Simulation summary

At the PBEsol+D3 level, LiZnP (space group F-43m) shows a calculated band gap of 1.16 eV. In experiments on LiZnP (F-43m), the band gap is 2.04 eV (half-Heusler).
At the DFT-PBEsol level, HgCd₅Se₆ (space group Cm) shows a smallest first-neighbour distance of selenium of 2.636 Å and a d_max from Se to its first coordination shell of 2.660 Å.
At the AM05 level, TaTiO₄ (space group P-42₁m) shows a mean atomic volume of 11.2 Å3/atom.
According to DFT-PBEsol, AlGaY₆N₈ (space group C2/m) has a bulk modulus B of 179 GPa.
According to SevenNet-0 (machine-learned potential), InSc₃N₄ (space group Cmmm) has a mean atomic volume of 11.8 Å3/atom.
According to revTPSS, Ga₂PSb (space group P3m1) has an E_f of -0.15 eV/atom.
At the DFT-PBE level, 1T-TaSe₂ (space group P-3m1) (pressure: 2 GPa) shows a DOS within ~0.2 eV of EF of 0.458 states/eV per atom and a mean Fermi velocity ⟨vF⟩ of 6.022 10⁵ m/s.
According to DFT (LDA), B1 NbC (-2.4% equibiaxial strain in (001)) has a DOS within ~0.2 eV of EF of 0.341 states/eV per atom, a mean Fermi velocity ⟨vF⟩ of 8.472 10⁵ m/s, a strain energy per atom of 35.51 meV/atom and a mean in-plane stress (negative in compression) of -23.09 GPa.
At the DFT-PBE level, SnSi₄C₅ (space group P3m1) (-1% strain applied along the [1-100] axis) shows an average lateral strain of 0.163 %.
According to HSE06@PBE, Ga₄CdZnO₈ (space group F-43m) (-3% equibiaxial strain in (001)) has a calculated direct band gap of 3.658 eV.
At the DFT-PBEsol level, ZnCdSb2O7 (space group Imma) shows a mean atomic volume of 12.0 Å3/atom.
According to GFN1-xTB (tight binding), Ti (space group Im-3m) (pressure: 2 GPa) has a mean atomic volume of 17.5 Å3/atom. In the lab, Ti (Im-3m) at ambient pressure shows a volume of 17.68 Å³/atom (298 K, diffraction).
According to rev-vdW-DF2, HfSi₃C₃Sn (space group R3m) has an E_f of -0.01 eV/atom.
At the r2SCAN+rVV10 level, Ge₂Ga₂Te₅ (space group P-3m1) (-2.4% equibiaxial strain in (0001)) shows a strain perpendicular to the (0001) plane of 2.017 %.
According to PET-OMAD-S (machine-learned potential), PbGe₁₁ (space group P3m1) has a bulk modulus B of 57 GPa.
At the PET-OMat-S (machine-learned potential) level, TaMo2CN2 (space group Cm) (-1.6% biaxial strain in the (100) plane) shows a mean atomic volume of 10.3 Å3/atom.
According to DFT-PBEsol, MgCdSn2O6 (space group Pmn21) (+1.5% biaxial strain in the (001) plane, other dimensions held) has a strain energy per atom of 5.804 meV/atom and a mean in-plane stress (negative in compression) of 5.585 GPa.
At the DFT (LDA) level, SnBaO₂ (space group Cmc2₁) (remark: doubtful) shows an electron effective mass m* of 0.53 m_0.
According to DFT-r2SCAN, AlBNSb (space group Pmm2) (remark: doubtful: it includes the strain energy of another functional's geometry) has an E_f of 0.05 eV/atom.
According to DFT-PBEsol, NbTiSr₂O₆ (space group P4/mmm) (+2.4% strain applied along the [001] axis) has a mean atomic volume of 12.6 Å3/atom.
According to DFT-PBEsol, PtNi3GeSi (space group P3m1) has a product of resistivity and electron mean free path along the c direction of 13.34 10⁻¹⁶ Ω m².
At the DFT-PBE level, NbHfSr₂O₆ (space group P4/mmm) (+2.25% strain applied along the [110] axis) shows a DOS within ~0.2 eV of EF of 0.253 states/eV per atom, a strain energy per atom of 6.086 meV/atom and a σ_uniaxial (tensile > 0) of 5.883 GPa.
At the DFT-PBE level, Ga2AlAs3 (space group Cm) (-1.5% uniaxial strain along [100]) shows a mh* (harmonic average over directions) of 0.093 m_0, a strain energy per atom of 1.772 meV/atom and a σ_uniaxial (tensile > 0) of -1.564 GPa.
According to DFT (LDA), wurtzite InN has a C44 of 49.40 GPa, an isotropic Poisson ratio (VRH) of 0.327, a HV (empirical estimate) of 8.512 GPa, a speed of sound (longitudinal, polycrystalline) of 5.599 km/s, a vt (polycrystal) of 2.837 km/s and a Debye temperature from elastic wave velocities of 381.6 K. As measured, it has a Knoop hardness of 1140 kgf/mm² (wurtzite) and a Debye temperature of 660 K (298 K). As measured, InN (P63mc) has a C44 of 55 GPa (film, grazing-incidence inelastic x-ray scattering).